Simulation summary

When MgCr6Al2GaAs3 in P-6m2 (+1% biaxial strain in the (0001) plane, other dimensions held) is calculated with TPSS, the calculated band gap is 0.00 eV.
When W2CoB2 in Immm, no. 71 (4 GPa) is calculated with PBE, the calculated band gap is 0.00 eV.
When TaWS2Se2 in P-6m2 is calculated with PBE+D3(BJ), the calculated band gap is 0.00 eV.
We ran HSE06 on Sr2ZrTiO6 in P4/mmm, no. 123 and found that its calculated band gap is 3.35 eV.
When a sheet of CuPbO2 is calculated with LDA, the calculated band gap is 0.00 eV.
When ZnNb2Se6 in P42/mnm, no. 136 (6 GPa) is calculated with PBE, the calculated band gap is 0.00 eV.
We ran PBE on InGaAl2P4 in R3m (-3% biaxial strain in the (0001) plane) and found that its calculated band gap is 0.89 eV.
We ran HSE06@PBE on a two-dimensional crystal of Hf2PtS5Se (uniaxial strain ε_yy = +2%, y in-plane and ⊥ shortest lattice vector) and found that its calculated band gap is 1.84 eV.
We ran HSE06@PBE on ordered Ba0.5Sr0.5F2 in P4/mmm, no. 123 and found that its calculated band gap is 8.46 eV.
We ran RPBE on TiVGeSi3 in C2, no. 5 and found that its calculated band gap is 0.00 eV.
When K4P3Br3 in Cm is calculated with PBE+D2, the calculated band gap is 1.89 eV.
We ran r2SCAN on TaNb3N4 in P3m1 (at 9 GPa) and found that its calculated band gap is 0.00 eV.
When silicon(IV) selenide in I-42d, no. 122 (constrained to the SiS2 lattice) is calculated with HSE06@PBE, the calculated band gap is 2.12 eV. In the lab, unstrained SiSe2 (phase not stated) shows a band gap of 2.4 eV.
When Ti2Pd2AlP in R3m is calculated with PBEsol, the calculated band gap is 0.55 eV.
We ran LAK on HfNb3O8 in Pmmm, no. 47 and found that its calculated band gap is 0.00 eV.
When Si5C3Ge2 in R3m, no. 160 (under biaxial strain of +1% in the (0001) plane) is calculated with PBE, the calculated band gap is 0.00 eV.
When ordered In1.5Al0.5O3 in R3, no. 146 is calculated with PBE0@PBE, the calculated band gap is 3.78 eV.
When a two-dimensional crystal of WReSe4 (biaxial in-plane strain ε = +1.2%) is calculated with PBEsol, the calculated band gap is 0.00 eV.
We ran PBE0@PBE on a two-dimensional crystal of ordered W0.5Mo0.5S2 (biaxial in-plane strain ε = -0.5%) and found that its calculated band gap is 3.06 eV.
When TaW2Si6 in C222, no. 21 is calculated with PBE, the calculated band gap is 0.00 eV.
We ran r2SCAN on VWC2 in Pmm2, no. 25 (under biaxial strain of -1.5% in the (001) plane) and found that its calculated band gap is 0.00 eV.
When Ba4PbTi5O15 in P4/mmm, no. 123 is calculated with WC, the calculated band gap is 1.74 eV.
We ran GW (G0W0 from PBE) on alpha-quartz silicon(IV) oxide (3 GPa) and found that its calculated band gap is 9.05 eV. Experiment gives SiO2 (quartz, P3121) at ambient pressure a band gap of 9.0 eV (approximate).
When titanium(IV) oxide in Pnma, no. 62 is calculated with HSE03, the calculated band gap is 4.53 eV. In experiments on TiO2 (phase not stated), the band gap is 3.2 eV (bulk).
We ran AM05 on cubic lead hafnium oxide in Pm-3m, no. 221 and found that its calculated band gap is 2.45 eV. In the lab, PbHfO3 (perovskite, Pbam) shows a band gap of 3.4 eV (optical measurement).
We ran PBE on TaSi7C8 in R3m, no. 160 and found that its calculated band gap is 0.00 eV.
We ran HSE06 on CdGa2S4 in Fd-3m and found that its calculated band gap is 2.51 eV. In the lab, CdGa2S4 (I-4) shows a band gap of 3.44 eV (298 K, direct; nature of gap disputed, absorption).
When RhCuAl2 in P4/mmm, no. 123 is calculated with PBEsol, the calculated band gap is 0.00 eV.
We ran PBE on Ta5WC6 in Cmmm, no. 65 (-1.5% uniaxial deformation along [001], cell otherwise fixed) and found that its calculated band gap is 0.00 eV.
When CoTe2 in P-3m1 is calculated with WC, the calculated band gap is 0.00 eV. When CoTe2 (Pnnm) is measured, the band gap is 0 eV (a metal, no gap).
When InGaO3 in R-3, no. 148 ([0001] axis strained uniaxially by -0.8%) is calculated with TASK, the calculated band gap is 3.35 eV. In experiments on unstrained InGaO3 (β-Ga2O3 type, C2/m), the band gap is 3.3 eV (approximate).
When HfCoNi2Si4 in Pm is calculated with LAK, the calculated band gap is 0.00 eV.